Computed values

## cubic SiP2O7 [Pa-3]
PBE0 results
volume: 11.3 Å³ per atom
lab value: SiP2O7 (P21/c): volume 10.88 Å³/atom (diffraction)

## cubic NaBrO3 [P2_13]
vdW-DF2 results
volume: 15.7 Å³ per atom
lab value: volume 15.09 Å³/atom (diffraction)

## orthorhombic BaBr2 [Pnma]
MACE-MPA-0 (a learned potential that was trained on PBE), at its own relaxed structure and not DFT's results
volume: 35.6 Å³ per atom
lab value: volume 33.90 Å³/atom (diffraction)

## orthorhombic Sr2SnSe5 [P2_12_12]
revPBE+D3 results
volume: 26.0 Å³ per atom
lab value: volume 26.77 Å³/atom (293 K, diffraction)